DFT results

[DFT-PBEsol] Cu4ZnCdSn2S8 (space group C2): V/N = 20.1 Å³/atom
[r²SCAN+D3(BJ)] C₄HN₅ (space group No. 14), pressure: 6 GPa: V/N = 9.9 Å³/atom; vs measured: C4HN5 (P21/c) at ambient pressure: volume 12.72 Å³/atom (200 K, diffraction)
[DFT (r2SCAN)] Ti4GaC2S (space group P-6m2): V/N = 13.1 Å³/atom
[Stillinger-Weber (force field)] cadmium selenide (space group No. 217): V/N = 40.4 Å³/atom; vs measured: CdSe (P63mc): volume 28.05 Å³/atom (diffraction)